Formula & Symmetry & System & Functional & Calculated E$_g$^dir [eV] & measured \\
\hline
SiO2 & C2/c & -3% uniaxial strain along [010] & PBEsol+D3(BJ) & 6.213 & unstrained SiO2 (P42/mnm): optical gap = 8.75 eV (single crystal, 290 K, optical absorption threshold) \\